Calculated properties

Compound  Space group  Theory  Remark  Result  observed
tetragonal TiAu₂  I4/mmm, tetragonal  r²SCAN0  -  volume 17.0 Å3/atom  volume 16.74 Å³/atom (diffraction)
orthorhombic dicalcium germanide (Ca₂Ge)  Pnma, orthorhombic  OFR2  -  a-axis lattice constant 7.598 angstrom; b 4.790 angstrom; cell parameter along the c axis 8.952 angstrom  a = 7.734, b = 4.834, c = 9.069 Å (diffraction, on the paper's own axes)
bismuthinite (bismuth sulphide)  Pnma, orthorhombic  r²SCAN+rVV10, harmonic  -  highest zone-centre mode frequency (LO/TO splitting included) 305 cm^-1  -
C14 TiMn₂  -  r²SCANh  -  spin magnetic moment of Ti 0.76 μ_B; spin magnetic moment of Mn 3.67 μ_B  -
orthorhombic strontium dihydroxide (Sr(OH)₂)  Pnma, orthorhombic  PBE0  -  calculated E_g^dir 6.75 eV  -
hcp osmium  -  LDA  -  longitudinal sound speed 6.03 km/s; transverse sound velocity v_t 3.54 km/s; Debye temperature (Θ_D) 489 K  longitudinal speed of sound 5750 m/s (polycrystal, 293 K), transverse speed of sound 3340 m/s (hcp), Debye temperature 500 K (compiled low-temperature limit)
orthorhombic rubidium tetrachlorocuprate(II) (Rb₂CuCl₄)  Cmce, orthorhombic  PBEsol  in its own antiferromagnetic order  magnetization M 0.00 μB per atom  -
rock-salt KBr  Fm-3m  r²SCAN0  -  volume 35.9 Å3/atom  volume 35.94 Å³/atom (diffraction)